Calculated properties

Within HSE06, Hf4ZrN4 (space group I4/m) (-1.5% biaxial strain in the (001) plane) is found to have a volume of 13 Å³/atom. Ag2UF8 (space group I4/mmm) was studied in HSE06+BSE (remark: doubtful), where its binding energy of the lowest direct exciton equals 1.214 eV and its energy of the lowest bright exciton equals 1.778 eV. Au6PbBi (space group Pmm2) (on the lattice of Au6GaBi) was studied in AM05, where its computed band gap equals 0.0 eV. Within PBEsol, In5GaSb6 (space group P3m1, #156) (P = 4 GPa) is found to have a volume of 31 Å³/atom. Zr2WRu3Si3 (space group Amm2, #38) (-1.5% isotropic strain within the (001) plane) was studied in r2SCAN, where its volume equals 15 Å³/atom. Within PET-OMat-S (machine-learned potential), Pt5GaAs (space group P4/mmm, #123) is found to have a volume of 16 Å³/atom. Within PBEsol, ZrGeO4 (space group I41/amd) is found to have a bulk modulus of 205 GPa. When ZrGeO4 (I41/a) is measured, the bulk modulus is 238 GPa (high-pressure angle-dispersive powder X-ray diffraction). Within PBEsol, CdGe2ZnO4 (space group Cmmm, #65) is found to have a formation energy of -0.9 eV/atom. Within LAK, HfIrSn (space group F-43m, #216) (remark: doubtful: it includes the strain energy of another functional's geometry) is found to have an energy relative to the P-62m structure of -61.68 meV/atom. caesium manganese bromide (space group P6_3/mmc, #194) (-1% isotropic strain within the (0001) plane) was studied in PBEsol (remark: not the ground state), where its largest spin moment on one atom equals 4.369 μB, its magnetocrystalline anisotropy (positive for an easy axis) equals -0.028 meV/atom, its magnetocrystalline anisotropy per volume (positive for an easy axis) equals -0.143 MJ/m³, its orbital moment of the most magnetic element equals 0.012 μB, its energy relative to the unstrained cell equals 0.821 meV/atom and its mean in-plane stress, positive in tension equals -0.383 GPa. Experimentally, unstrained CsMnBr3 (P63/mmc) has an ordered moment of 3.3 μB (for Mn, extrapolated to 0 K, by neutron scattering). B2 plutonium selenide was studied in PBEsol, where its lattice constant a equals 3.516 Å, its density equals 12.34 g/cm³ and its mean distance to the nearest neighbour equals 3.045 Å. NbSnS2Se2 (space group P-3m1, #164) (+0.5% isotropic strain within the (0001) plane) was studied in r²SCAN+D3(BJ), where its density of states within about 0.2 eV of the Fermi level equals 0.364 states/eV per atom, its energy relative to the unstrained cell equals 0.536 meV/atom and its mean in-plane stress, positive in tension equals 0.829 GPa. Within r²SCAN+D3(BJ), Zr2Sn3S2Se8 (space group P3m1, #156) is found to have a computed smallest direct gap of 1.152 eV. YNi2Ga (space group P6_3/mmc, #194) (-3% isotropic strain within the (0001) plane) was studied in PBEsol, where its volume equals 15 Å³/atom. Within PBEsol, neptunium disilicide (space group C2/c, #15) ((010) plane strained biaxially by +3%, remaining dimensions unchanged) is found to have a net magnetic moment of 0.0 μB/atom. Within HSE06, W2AlC (space group P6_3/mmc, #194) ([11-20]–[0001] shear strain: +3.38%) is found to have a density of states within about 0.2 eV of the Fermi level of 0.429 states/eV per atom, an energy relative to the unstrained cell of 6.852 meV/atom and a shear stress of 4.783 GPa.